Simulation summary

crystal	space group	theory	result
CuPtO2	Pmna	DFT (r2SCAN)	formation energy -0.67 eV/atom
Ga4AlN5	P-4m2	r2SCAN+rVV10	formation energy -0.89 eV/atom
CaAl2O4	P21/m	a hybrid's calculation of manganese's light (HSE06 ΔSCF on r2SCAN+U's structure, scaled to measurement)	energy of Mn²⁺'s emission 1.82 eV
(1 0 2) Ba2HfZrN4 surface	P4/nmm	DFT (r2SCAN)	surface energy 1.17 J/m2